Calculated properties

Calculations on Ir2WTiY (I-4m2, tetragonal) with HSE12 yield a DOS within ~0.2 eV of E_F of 0.518 states/eV per atom.
Calculations on HfTi3CN3 (I4mm, tetragonal) with DFT-PBEsol yield a DOS within ~0.2 eV of E_F of 0.353 states/eV per atom, an isotropic shear modulus μ (Hill approximation) of 196.7 GPa, a Hill Young's modulus E_H of 478.9 GPa, an elastic constant C11 of 619.6 GPa, an elastic constant C12 of 122.4 GPa and an elastic constant C13 of 120.6 GPa.
With DFT (LDA), we obtain for RuMo2Ti2 (I4/mmm, tetragonal) a DOS within ~0.2 eV of E_F of 0.480 states/eV per atom.
With DFT-r2SCAN, we obtain for Ni2VHfGe4 (P4mm, tetragonal) (remark: doubtful: the cells may be in different spin or electronic states, so their differences needn't come from the stated change) a DOS within ~0.2 eV of E_F of 0.444 states/eV per atom.
With DFT-r2SCAN, we obtain for GaZn2YMg (I-4m2, tetragonal) (constrained to the MgYZn2Pb lattice) a DOS within ~0.2 eV of E_F of 0.467 states/eV per atom.
Calculations on Ni3Sn-type SnMn3 with v2-sregTM yield a DOS within ~0.2 eV of E_F of 0.815 states/eV per atom, a near-E_F spin polarization of -30.33 % and a largest local magnetic moment (spin contribution) of 3.405 Bohr magnetons. In experiments on it, the ordered moment is 3 μB (hexagonal, AB-stacked breathing kagome, for Mn, neutron diffraction).
Calculations on dhcp Pd (P63/mmc) (+1.6% uniaxial strain along [11-20]) with rMS-RPBEl yield a DOS within ~0.2 eV of E_F of 2.044 states/eV per atom, a ⟨v_F⟩ of 2.508 10⁵ m/s, an energy difference ΔE with respect to the unstrained lattice of 0.825 meV/atom and a σ (uniaxial, tension positive) of 0.936 GPa.
Calculations on In2RhAu (P4/mmm, tetragonal) with DFT-PBEsol yield a DOS within ~0.2 eV of E_F of 0.452 states/eV per atom, a ⟨v_F⟩ of 6.771 10⁵ m/s, an unscreened plasma energy averaged over polarisation directions of 6.333 eV, an in-plane Drude plasma frequency of 6.612 eV, an intraband plasma energy for polarisation parallel to the c axis of 5.734 eV and a ρ_0λ averaged over transport directions of 9.982 10⁻¹⁶ Ω m².
Calculations on Zn2LaMg2 (I4/mmm, tetragonal) (-3% biaxial (110) strain at constant perpendicular cell length) with DFT-PBEsol yield a DOS within ~0.2 eV of E_F of 0.884 states/eV per atom, an energy difference ΔE with respect to the unstrained lattice of 17.26 meV/atom and an average in-plane stress (tensile positive) of -4.328 GPa.
With OFR2, we obtain for Zr3MgN (Pmmm, orthorhombic) (pressurized to 8 GPa) a DOS within ~0.2 eV of E_F of 0.592 states/eV per atom.
With DFT-HSE06, we obtain for W3Te (Pm-3n, cubic) (constrained to the Nb3Te lattice) a DOS within ~0.2 eV of E_F of 0.565 states/eV per atom.
Calculations on InNi4Gd (F-43m, cubic) with DFT-PBEsol yield a DOS within ~0.2 eV of E_F of 0.678 states/eV per atom, a near-E_F spin polarization of 3.05 % and a largest local magnetic moment (spin contribution) of 6.910 Bohr magnetons.
Calculations on BaMgCu (P4/nmm) (on the lattice of BaMgAu) with optB86b-vdW yield a DOS within ~0.2 eV of E_F of 0.810 states/eV per atom.
With DFT-PBEsol, we obtain for CrP (Cmcm, orthorhombic) a DOS within ~0.2 eV of E_F of 0.952 states/eV per atom and a ⟨v_F⟩ of 2.438 10⁵ m/s.
With DFT-PBEsol, we obtain for antiperovskite CuNi3N a DOS within ~0.2 eV of E_F of 0.984 states/eV per atom.
Calculations on InCuY2 (Fm-3m, cubic) with MS-PBEl yield a DOS within ~0.2 eV of E_F of 0.689 states/eV per atom and a ⟨v_F⟩ of 3.007 10⁵ m/s.
With DFT-r2SCAN, we obtain for ZnPd3 (Pm-3m, cubic) (remark: doubtful) a DOS within ~0.2 eV of E_F of 0.903 states/eV per atom and a ⟨v_F⟩ of 3.426 10⁵ m/s.
With r²SCAN+rVV10, we obtain for Pt8CuCo (Cmmm, orthorhombic) a DOS within ~0.2 eV of E_F of 1.168 states/eV per atom, a near-E_F spin polarization of -17.29 % and a largest local magnetic moment (spin contribution) of 2.275 Bohr magnetons.
With r²SCAN+rVV10, we obtain for SnGa2Zn2 (P-3m1, trigonal) (constrained to the Au2Ga2Sn lattice) a DOS within ~0.2 eV of E_F of 0.392 states/eV per atom.
With rVV10, we obtain for 1T-ZrTe2 (P-3m1, trigonal) (+3% axial strain along [11-20] at fixed cross-section) a DOS within ~0.2 eV of E_F of 0.294 states/eV per atom, a ⟨v_F⟩ of 3.780 10⁵ m/s, an energy difference ΔE with respect to the unstrained lattice of 5.769 meV/atom and a σ (uniaxial, tension positive) of 1.959 GPa.
With DFT-PBEsol, we obtain for InAuSc2 (P4/mmm, tetragonal) (pressurized to 0.5 GPa) a DOS within ~0.2 eV of E_F of 0.799 states/eV per atom.
Calculations on MoGe (P213) with DFT-PBEsol yield a DOS within ~0.2 eV of E_F of 0.728 states/eV per atom.
Calculations on SrRuO3 (I4/mcm) (+1% uniaxial strain along [001]) with r²SCAN+SOC yield a DOS within ~0.2 eV of E_F of 0.256 states/eV per atom, a largest local magnetic moment (spin contribution) of 1.425 Bohr magnetons and a largest magnitude of the atomic orbital moment μ_L of 0.031 Bohr magnetons. In experiments on unstrained SrRuO3 (perovskite, Pnma), the ordered moment is 1.4 μB (for Ru, neutron diffraction).
Calculations on NiSn (P63/mmc) (-1.5% uniaxial strain along [0001]) with WC yield a DOS within ~0.2 eV of E_F of 0.503 states/eV per atom and a ⟨v_F⟩ of 7.251 10⁵ m/s.
With WC, we obtain for Al4NP2Bi (Pmm2) a DOS within ~0.2 eV of E_F of 0.268 states/eV per atom.
With BLYP, we obtain for In2Al3N4As (R3m) a DOS within ~0.2 eV of E_F of 0.176 states/eV per atom.
With DFT (LDA), we obtain for V5Ru (Cmmm) a DOS within ~0.2 eV of E_F of 0.965 states/eV per atom.
With optB88-vdW, we obtain for GaZnMn (P4/nmm, tetragonal) a DOS within ~0.2 eV of E_F of 0.654 states/eV per atom, a near-E_F spin polarization of -38.53 % and a largest local magnetic moment (spin contribution) of 2.596 Bohr magnetons.
With DFT-r2SCAN, we obtain for Zn2LaBaSi2 (P-3m1, trigonal) (-1% (0001) biaxial strain) a DOS within ~0.2 eV of E_F of 0.531 states/eV per atom, an energy difference ΔE with respect to the unstrained lattice of 2.342 meV/atom and an average in-plane stress (tensile positive) of -1.560 GPa.
Calculations on Cu2AgAl (P4mm, tetragonal) with DFT-r2SCAN yield a DOS within ~0.2 eV of E_F of 0.254 states/eV per atom, a ⟨v_F⟩ of 11.36 10⁵ m/s, an unscreened plasma energy averaged over polarisation directions of 8.215 eV, an in-plane Drude plasma frequency of 8.273 eV, an intraband plasma energy for polarisation parallel to the c axis of 8.097 eV and a ρ_0λ averaged over transport directions of 8.514 10⁻¹⁶ Ω m².
Calculations on AlCoIrZr (F-43m, cubic) (+2.4% (001) biaxial strain) with HISS yield a DOS within ~0.2 eV of E_F of 0.202 states/eV per atom, a near-E_F spin polarization of 100 %, a largest local magnetic moment (spin contribution) of 1.690 Bohr magnetons, an energy difference ΔE with respect to the unstrained lattice of 14.94 meV/atom and an average in-plane stress (tensile positive) of 6.555 GPa.
Calculations on Hf4CN3 (Cmmm, orthorhombic) with vdW-DF3-opt2 yield a DOS within ~0.2 eV of E_F of 0.271 states/eV per atom.